DFT results

compound; symmetry; system; method; remark; maximum zone-center phonon frequency (no LO-TO splitting) [cm⁻¹]; experiment
Fe6Co2PtNi3; Pm; -; SevenNet-0 (machine-learned potential); without LO-TO splitting; 263; -
NiZnSn2; P-3m1; -3% biaxial strain parallel to (0001); LDA; without LO-TO splitting; 237; -
LaAlSi; I41md; -; PET-OMat-S (machine-learned potential); without LO-TO splitting; 408; highest zone-centre phonon 422 cm⁻¹ (body-centered tetragonal, LaPtGe-type, single crystal, 300 K, polarized Raman spectroscopy)
Sn2RuTaO6; Pmm2; -; MACE-MPA-0 (machine-learned potential); without LO-TO splitting; 586; -